{"formula": "BaNb2O6", "sg": "Pmma", "case": "+2.4% biaxial strain in the (001) plane", "experimental value": "unstrained BaNb2O6 (C2221): band gap 3.77 eV (powder, diffuse reflectance)", "xc": "HSE06", "calculated band gap [eV]": 3.13}
{"formula": "corundum-type V2O3", "case": "+1% biaxial strain parallel to (11-20), zero out-of-plane strain", "xc": "r2SCAN", "mean distance to the nearest neighbour [Å]": 1.982, "shortest distance from V to its first shell of neighbours [Å]": 1.981, "longest distance from V to its first shell of neighbours [Å]": 2.084}
{"formula": "triclinic Na2H16SO12", "sg": "P-1, No. 2", "case": "+2.25% biaxial strain parallel to (001), zero out-of-plane strain", "xc": "HSE06+D3", "mean electron effective mass [m_e]": 0.53}
{"formula": "SrOsF6", "sg": "R-3", "xc": "PBEsol", "formation energy [eV/atom]": -2.48}
{"formula": "tetragonal FeCoAl2", "sg": "P4/mmm, No. 123", "xc": "PBEsol", "density of states within about 0.2 eV of the Fermi level [states/eV per atom]": 0.725, "mean Fermi velocity [10⁵ m/s]": 2.884, "spin polarisation near the Fermi level [%]": -59.79, "shear modulus (Hill average) [GPa]": 116.6, "Young's modulus (Hill average) [GPa]": 290.8, "elastic constant C11 [GPa]": 291.3}
{"formula": "tetragonal ordered AlP0.4As0.6", "sg": "I-4m2, No. 119", "xc": "PET-MAD-S 1.6 (machine-learned potential)", "volume [Å³/atom]": 21.9}
{"formula": "cubic V3Si", "case": "uniaxial [110] strain of -0.5%", "experimental value": "unstrained V3Si (Pm-3n): volume 13.30 Å³/atom (diffraction)", "xc": "CHGNet 0.3.0 (machine-learned potential)", "volume [Å³/atom]": 13.0}
{"formula": "VCrP", "sg": "P-62m", "xc": "RPA@r²SCAN", "formation energy [eV/atom]": -0.68}